Simulation summary

According to SevenNet-0 (machine-learned potential), cubic potassium cadmium fluoride has a volume of 17.9 Å³ per atom. In the lab, KCdF3 (Pnma) shows a volume of 16.13 Å³/atom (diffraction).
According to LDA, TiNbSi$_2$ in Pmmm, #47 (-1.5% uniaxial strain along [010]) has a longest distance from Nb to its first shell of neighbours of 2.886 Å and a mean transverse strain of 0.629 %.
At the r2SCAN level, YSc$_3$InN$_5$ in Imm2, #44 (at 5 GPa) shows a longest distance from N to its first shell of neighbours of 2.371 Å and a change in volume of -2.416 %.
At the LDA level, SrZn$_2$Sb$_2$ in P$\bar{3}$m1, #164 shows a density of states within about 0.2 eV of the Fermi level of 0.044 states/eV per atom.